DFT results

formula	space group	case	measured	theory	result
TbHg	Pm3̄m	-	volume 25.12 Å³/atom (diffraction)	DFT (PBEsol)	V/N 25.1 Å3/atom
KC	I4₁/acd	boron dopant on a carbon site, substitution level 1/16	-	DFT (PBEsol)	calculated E_gap (HOMO-LUMO) 0.875 eV
fluorite-type AuIn₂	-	-	-	LDA (VWN)	electronic density of states near the Fermi level (within about 0.4 eV) 0.329 states/eV per atom
Ir2CoNiAl4	P4/mmm	-	-	r2SCAN meta-GGA	electronic density of states near the Fermi level (within about 0.4 eV) 0.295 states/eV per atom; spin polarization ratio near the Fermi energy 20.60 %; largest local magnetic moment (spin contribution) 1.061 μB